Simulation summary

bismuth vanadate [C2/m], on the lattice of InVO4 by DFT (PBEsol) (remark: without LO-TO splitting) → highest zone-center phonon 939 cm⁻¹; vs measured: unstrained BiVO4 (monoclinic scheelite (clinobisvanite), C2/c): highest zone-centre phonon 826 cm⁻¹ (powder, Raman spectroscopy)
AuCuIn4 [P4/mmm], -0.5% biaxial strain in the (110) plane by DFT (PBEsol) (remark: without LO-TO splitting) → highest zone-center phonon 168 cm⁻¹
RbKCaH<sub>4</sub> [I4mm], +3.6% shear strain between [001] and [100] by DFT (PBEsol) (remark: without LO-TO splitting) → highest zone-center phonon 1217 cm⁻¹
MgCd4Se5 [I-4] by hybrid DFT (HSE06) (remark: without LO-TO splitting) → highest zone-center phonon 272 cm⁻¹
Ti3Mo3Ge2Si [P-62m], +2% uniaxial strain along [0001] by DFT (r2SCAN) (remark: without LO-TO splitting) → highest zone-center phonon 446 cm⁻¹
HfTiN<sub>2</sub>S [I4mm], -0.5% biaxial strain in the (001) plane by DFT (PBEsol) (remark: without LO-TO splitting) → highest zone-center phonon 683 cm⁻¹
Zn<sub>2</sub>Cu [P4/nmm], -2.4% biaxial strain in the (001) plane by PET-OMat-S (machine-learned potential) (remark: without LO-TO splitting) → highest zone-center phonon 208 cm⁻¹
calcium thioaluminate [R-3m] by PBEsol+D3(BJ) (remark: without LO-TO splitting) → highest zone-center phonon 596 cm⁻¹
Ru<sub>2</sub>Rh<sub>4</sub>In<sub>5</sub>Ga [I4mm] by DFT (r2SCAN) (remark: without LO-TO splitting) → highest zone-center phonon 233 cm⁻¹
InGa<sub>4</sub>P<sub>3</sub>Sb<sub>2</sub> [R3m], +1.5% biaxial strain in the (0001) plane by DFT (PBEsol) (remark: without LO-TO splitting) → highest zone-center phonon 349 cm⁻¹
IrB [Cmcm] by DFT (PBEsol) (remark: without LO-TO splitting) → highest zone-center phonon 640 cm⁻¹
Hf<sub>2</sub>ZrAlC<sub>4</sub> [Pmmm] by DFT (PBEsol) (remark: without LO-TO splitting) → highest zone-center phonon 684 cm⁻¹
TiPdSi [P63mc] by hybrid DFT (HSE06) (remark: without LO-TO splitting) → highest zone-center phonon 342 cm⁻¹
Ag<sub>2</sub>Zn<sub>2</sub>TeO<sub>6</sub> [C2/m] by DFT (PBEsol) (remark: without LO-TO splitting) → highest zone-center phonon 642 cm⁻¹
InScAl<sub>3</sub>N<sub>5</sub> [R3m] by DFT (r2SCAN) (remark: without LO-TO splitting) → highest zone-center phonon 830 cm⁻¹
TiAgZn2 [Fm-3m], on the lattice of ZrAgZn2 by PET-OMat-S (machine-learned potential) (remark: without LO-TO splitting) → highest zone-center phonon 186 cm⁻¹